{"formula": "C10H5ClO3", "sg": "P-1", "xc": "r2SCAN+rVV10", "average volume per atom [A^3/atom]": 11, "observed": "volume 11.05 Å³/atom (100 K, diffraction)"}
{"formula": "PtAu2Bi6", "sg": "P-31m", "xc": "r2SCAN+rVV10", "unscreened plasma frequency [eV]": 4.47, "Fermi velocity vF (rms) [×10⁵ m/s]": 7.05, "resistivity–mean free path product (ρλ) [×10⁻¹⁶ Ω m²]": 18.8, "minimum unscreened plasma frequency [eV]": 4.22, "highest plasma frequency ωp in any direction [eV]": 4.59, "electrical resistivity times electron mean free path (ρ·λ) for transport along the best axis [×10⁻¹⁶ Ω m²]": 18.6}
{"formula": "RbNaZnTe2", "sg": "C2/c", "xc": "r2SCAN+rVV10", "energy offset between the first and second valence bands [eV]": 0.01}
{"formula": "Zr4Re2N", "sg": "Fd-3m", "xc": "r²SCAN", "average volume per atom [A^3/atom]": 17}
{"formula": "Rb2ReI4Br2", "sg": "C2/m", "xc": "r2SCAN+rVV10", "Rb 4p electron count per atom (filled states)": 6.0, "rubidium 4p band centre (filled states only, valence band top at zero) [eV]": -10.18, "Re 5d electron count per atom (filled states)": 5.4, "rhenium 5d band centre (filled states only, valence band top at zero) [eV]": -2.72, "I 5p electron count per atom (filled states)": 5.4, "iodine 5p band centre (filled states only, valence band top at zero) [eV]": -1.73}
{"formula": "Y4CSeS2", "sg": "P2/m", "xc": "r²SCAN", "Y 4d electron count per atom (filled states)": 2.0, "C 2p electron count per atom (filled states)": 3.4, "DOS-weighted average of E − EF over occupied C 2p states [eV]": -2.28, "Se 4p electron count per atom (filled states)": 4.6, "DOS-weighted average of E − EF over occupied Se 4p states [eV]": -4.98, "S 3p electron count per atom (filled states)": 4.7}
{"formula": "PrNiO3", "sg": "Pnma", "xc": "r2SCAN+U", "volume-normalised absorption cross-section of a small spherical particle in water over 400–700 nm [μm²/μm³]": 17, "volume-normalised absorption cross-section of a small spherical particle in water over 700–1350 nm [μm²/μm³]": 17}
{"formula": "Cu2NiF9", "sg": "C2", "xc": "r2SCAN+U", "computed band gap [eV]": 1.5}